First-principles data

MACE-MPA-0 (machine-learned potential) gives Ca2AuAg (space group P4/mmm) a formation energy of -0.57 eV per atom. RS-DDH predicts that ordered Mg0.25Zn0.75O (space group Cmmm) (-2.4% axial strain in the [100] direction) has a theoretical band gap of 3.53 eV. When Mg0.25Zn0.75O (alloy, P63mc) is measured, the band gap is 3.83 eV (film, optical absorption). DFT-PBEsol gives Ti2ZnN (space group R-3m) a bulk modulus of 150 GPa. DFT-PBEsol gives Sr2Ni2Ru2Si3Ge (space group C2) (+0.75% equibiaxial strain in (001)) a density of states within about 0.2 eV of the Fermi level of 0.398 states/eV per atom, an energy relative to the unstrained cell of 1.223 meV/atom and a mean in-plane stress, positive in tension of 1.471 GPa. MACE-MPA-0 (machine-learned potential) gives hexagonal YSi2 a volume of 19.3 Å³ per atom. As measured, YSi2 (P6/mmm) has a volume of 17.71 Å³/atom (diffraction). HSE12 gives D019 Fe3Sn (space group P63/mmc) (+0.5% uniaxial strain along [1-100]) a density of states within about 0.2 eV of the Fermi level of 0.267 states/eV per atom, a spin polarisation near the Fermi level of -18.05 % and a largest spin moment on one atom of 3.169 μB. In the lab, unstrained Fe3Sn (D0_19, P63/mmc) shows an ordered moment of 2.27 μB (for Fe, 77 K). DFT-HSE06 gives LuScSe2O6F2 (space group Pm) a mean distance from Sc to its 7 nearest neighbours of 2.185 Å and a mean distance from Lu to its 7 nearest neighbours of 2.224 Å. r2SCAN-L predicts that Co2ZrGe2 (space group I4/mmm) (-1.6% equibiaxial strain in (110)) has a density of states within about 0.2 eV of the Fermi level of 0.631 states/eV per atom. rVV10 predicts that ordered BCl1.5I1.5 (space group Pm) (under 1.5 GPa pressure) (remark: without LO-TO splitting) has a highest zone-center phonon of 870 cm⁻¹. DFT-HSE06 predicts that YPd2Al3 (space group P6/mmm) has a density of states within about 0.2 eV of the Fermi level of 0.337 states/eV per atom. DFT-r2SCAN predicts that Ga4Al2P5Sb (space group P3m1) has a density of 3.886 g/cm³, a mean distance to the nearest neighbour of 2.390 Å, a lattice constant a of 3.926 Å, a lattice constant c of 19.52 Å and a mean distance from the P site to its 4 nearest neighbours of 2.388 Å. CHGNet 0.3.0 (machine-learned potential) gives NbMoPd (space group P4/nmm) (+2% equibiaxial strain in (001)) a lowest optical phonon at the zone centre (negative if imaginary) of 60.29 cm⁻¹. HISS+SOC predicts that HgZn3SeTe3 (space group Pmm2) has an electron effective mass of 0.11 electron masses. DFT-r2SCAN gives InGa2BSb4 (space group Pm) a mean distance from the Sb site to its first shell of neighbours of 2.573 Å. PET-MAD-S 1.6 (machine-learned potential) gives YTiN2 (space group R-3m) a shear modulus (Hill average) of 147.9 GPa, a Young's modulus (Hill average) of 354.7 GPa, an elastic constant C11 of 369.1 GPa, an elastic constant C12 of 97.92 GPa, an elastic constant C13 of 105.1 GPa and an elastic constant C33 of 418.1 GPa. GFN1-xTB (tight binding) gives wurtzite InN (-2.4% axial strain in the [11-20] direction) a volume of 17.3 Å³ per atom. In the lab, unstrained InN (P63mc) shows a volume of 15.39 Å³/atom (diffraction).